PET-OMat-S (machine-learned potential) predicts that BaCd₂P₂ [P3̄m1] (lattice fixed to that of BaCd₂As₂) has a G_VRH of 24.28 GPa, an isotropic Young's modulus in the Voigt–Reuss–Hill (VRH) scheme of 58.41 GPa, an elastic stiffness c11 of 63.93 GPa, an elastic stiffness c12 of 13.62 GPa, an elastic stiffness c13 of 17.59 GPa and an elastic stiffness c33 of 70.35 GPa.

GFN1-xTB (tight binding) gives zinc-blende boron phosphide [F4̄3m] a G_VRH of 135.0 GPa, an isotropic Young's modulus in the Voigt–Reuss–Hill (VRH) scheme of 317.3 GPa, a ΔE relative to P63/mmc of -515.6 meV per atom, a ν_VRH of 0.175 and an empirically estimated Vickers hardness of 20.38 GPa. In experiments on it, the shear modulus is 157 GPa (polycrystal, derived from nanoindentation modulus and X-ray bulk modulus), the Young's modulus is 324 GPa, the Poisson's ratio is 0.19 and the microindentation hardness is 37 GPa (sphalerite, low-temperature form).

MACE-MPA-0 (machine-learned potential) gives ScIn2YN4 [C2/m] a G_VRH of 76.88 GPa, an isotropic Young's modulus in the Voigt–Reuss–Hill (VRH) scheme of 194.9 GPa, a ν_VRH of 0.268, a polycrystalline longitudinal sound velocity of 6.034 km/s, a polycrystalline transverse sound velocity of 3.399 km/s and a θD from elastic constants of 477.7 K.

GFN1-xTB (tight binding) predicts that B1 indium nitride has a G_VRH of 73.59 GPa, an isotropic Young's modulus in the Voigt–Reuss–Hill (VRH) scheme of 185.1 GPa, an elastic stiffness c11 of 294.6 GPa, an elastic stiffness c12 of 43.31 GPa, an elastic stiffness c44 of 50.65 GPa and a ν_VRH of 0.257.